First-principles data

According to PBE+U, MnS [R-3m] (-1.2% biaxial strain in the (0001) plane) has a net magnetization of 0.0 μB/atom.
At the r2SCAN meta-GGA level, cubic CoCuRh4O8 [F-43m, cubic] shows a net magnetization of 0.3 μB/atom.
According to GGA-PBE, orthorhombic TiVO4 [Cmmm, orthorhombic] (-2% [010] uniaxial strain) has a net magnetization of 0.2 μB/atom.
According to GGA-PBE, V2Ag9Al3 [P-3m1] has a net magnetization of 0.5 μB/atom.
According to DFT-LDA, tetragonal MnFe2PdNi8 [P4mm, tetragonal] has a net magnetization of 1.2 μB/atom.
According to LAK, hexagonal CoPd [P-6m2, hexagonal] has a net magnetization of 1.2 μB/atom. When CoPd (phase not stated) is measured, the saturation moment per atom is 1.16 μB.
At the GGA-PBEsol level, tetragonal Ni5Pd3 [I4/mmm, tetragonal] (under biaxial strain of +0.5% in the (001) plane) shows a net magnetization of 0.6 μB/atom.
At the GGA-PBEsol level, orthorhombic Fe9PtPd2 [Cmmm, orthorhombic] (shear strain of +5.4% between the [100] and [010] directions) shows a net magnetization of 2.1 μB/atom.
At the revTPSS level, calcite-type VBO3 [R-3c, rhombohedral] shows a net magnetization of 0.4 μB/atom. As measured, it has a net moment of 0.362 μB/atom (from static magnetisation).
At the DFT-LDA level, hexagonal KMoAsCl2 [P-6m2, hexagonal] (using the KTiAsCl2 cell parameters) shows a net magnetization of 0.2 μB/atom.
At the GGA-PBE level, tetragonal BaSrRu2O6 [P4/mmm, tetragonal] shows a net magnetization of 0.4 μB/atom.
According to GGA-PBE, orthorhombic La11Fe4In9 [Cmmm, orthorhombic] has a net magnetization of 0.2 μB/atom.
At the GGA-PBE level, orthorhombic MnFe2 [Fmmm, orthorhombic] shows a net magnetization of 1.7 μB/atom.
At the GGA-PBE level, hexagonal BiNi [P6_3/mmc, hexagonal] (using the BiPd cell parameters) shows a net magnetization of 0.0 μB/atom.
At the GGA-PBEsol level, Er [Fm-3m] shows a net magnetization of 2.2 μB/atom. In experiments on Er (P63/mmc), the saturation moment per atom is 9.1 μB (low-temperature saturation magnetization).
At the HSE06 hybrid DFT level, monoclinic Zr2SnMoTe8 [P2/m, monoclinic] (remark: not the ground state) shows a net magnetization of 0.1 μB/atom.